* La2PtGa in Amm2: DFT-PBEsol (remark: without LO-TO splitting) top optical phonon 164 cm-1
* Cs3 F1 O4 S1 in P4̄3m: DFT-PBEsol mean electronic relative permittivity 2.470, long-wavelength refractive index (mean over directions) 1.572, birefringence (extraordinary less ordinary index) 0.000
* CuPt-ordered InP₀.₅As₀.₅: DFT-HSE06 calculated smallest direct gap 0.763 eV
* Sb1 Sc1 Sr1 in I4/mmm: SG4 volume 29.4 Å³/atom
* Cs3RbTe2 in P-4m2: PBEsol+D3(BJ) mean electron mass 0.31 m_e
* Ba3 In1 O1 in Pm3̄m: DFT (LDA) density of states within about 0.2 eV of the Fermi level 0.912 states/eV per atom, shear modulus (Hill average) 19.78 GPa, Young's modulus (Hill average) 51.06 GPa, elastic constant C11 68.06 GPa, elastic constant C12 27.03 GPa, elastic constant C44 19.30 GPa
* La7 Se12 Y1 in C2: DFT-PBEsol bulk modulus 38 GPa
* In5 Mg2 Zr1 in C222: vdW-DF2 (remark: doubtful: the cell and its end members may not have kept one structure) energy of mixing from MgZr3 and MgIn3 in the I4/mmm structure -1.992 meV/atom
* Sc2 Se1 Si1 in C2/m: DFT-r2SCAN calculated band gap 0.00 eV
* Pt2 V1 in I4/mmm: r²SCAN-L energy of formation -0.44 eV/atom; vs experiment: Pt2 V1 (Immm): formation enthalpy -111.6 kJ/mol (direct synthesis calorimetry at 1473 K)
* Co3 Fe2 Mn1 in P2/m: DFT-PBEsol net moment 0.75 μB/atom
* Al1 Ga2 P3 in P6₃mc: DFT-HSE06 volume 20.5 Å³/atom
* Ge1 K2 Se1 Te1 in P2₁/m: DFT (LDA) hole mass (harmonic mean over directions) 0.363 m_e
* As4 Ge1 Mg2 Pb1 in I4̄: DFT-PBEsol calculated smallest direct gap 0.281 eV
* Be1 S2 Zn1 in Pmc2₁: DFT-PBEsol longitudinal speed of sound in a polycrystal 6.548 km/s, transverse speed of sound in a polycrystal 3.646 km/s, elastic Debye temperature 474.5 K
* Be3 Mg3 Se4 Te2 in P3m1, on the lattice of Cd3Be3Se4Te2: DFT-r2SCAN lowest optical phonon at the zone centre (negative if imaginary) 30.99 cm⁻¹
* Mo2 W1 Zr1 in Fm3̄m: MACE-MPA-0 (machine-learned potential) bulk modulus 263 GPa
* Cd5 S2 Se2 Te2 Zn1 in Cm: DFT-HSE06 density 5.336 g/cm³, mean distance to the nearest neighbour 2.574 Å, lattice constant a 22.60 Å, lattice constant b 4.306 Å, lattice constant c 7.067 Å, β of the conventional cell 90.47 °
* In1 S1 Sb3 Te5 in Pm: DFT (LDA) (remark: doubtful: the gap is so narrow that the bands may be crossed or inverted) calculated band gap 0.02 eV
* La1 Mg2 Nb1 O6 in I4/m: DFT-PBEsol (remark: doubtful) hole mass (harmonic mean over directions) 1.320 m_e
* Ba1 Te1 in P6₃/mmc, at 1.5 GPa: DFT-r2SCAN static permittivity 11.3
* Hf1 Ta2 W3 in Cmmm: DFT-r2SCAN energy of formation 0.05 eV/atom
* Cd1 O3 Sr2 in Imm2, +0.8% biaxial strain in the (001) plane: DFT-HSE06 (remark: without LO-TO splitting) top optical phonon 481 cm-1
* Ge1 Hf1 O8 Sn2 in Cmmm: DD-RSH-CAM calculated smallest direct gap 4.875 eV
* A-type La₂O₃: DFT-r2SCAN lowest optical phonon at the zone centre (negative if imaginary) 102.3 cm⁻¹, mean lattice thermal conductivity at 300 K 4.112 W/(m K), lattice thermal conductivity across the c axis at 300 K 4.181 W/(m K), lattice thermal conductivity along the c axis at 300 K 3.975 W/(m K), mean lattice thermal conductivity at 300 K with a single isotope of each element 4.114 W/(m K)
* Al1 As6 In6 Sb1 in R3m: MACE-MPA-0 (machine-learned potential) energy of formation -0.23 eV/atom
* ZrPt2SSe5 in P3m1, +2.25% uniaxial strain along [0001], other dimensions held: GFN1-xTB (tight binding) (remark: doubtful: it relaxed to a cell whose proportions differ from the given one's by over 8%) calculated band gap 0.00 eV
* As2 B7 P3 Sb2 in R3m: PET-OMat-S (machine-learned potential) energy of formation 0.04 eV/atom
* Ba2Ag2SeTeCl2 in P4mm: DFT-HSE06 calculated band gap 2.34 eV
* ordered Mg₀.₂₅Hg₀.₂₅Zn₀.₅S in R3m: DFT-r2SCAN lattice constant a 3.940 Å, lattice constant c 38.99 Å, density 4.599 g/cm³, mean distance to the nearest neighbour 2.384 Å
* GaAl5PAs5 in P3m1, +2.4% biaxial strain in the (0001) plane, other dimensions held: optB86b-vdW calculated smallest direct gap 0.984 eV
* Si1 Zr1 in F4̄3m: WC (remark: doubtful: it includes the strain energy of another functional's geometry) energy relative to the Cmcm structure 1479 meV/atom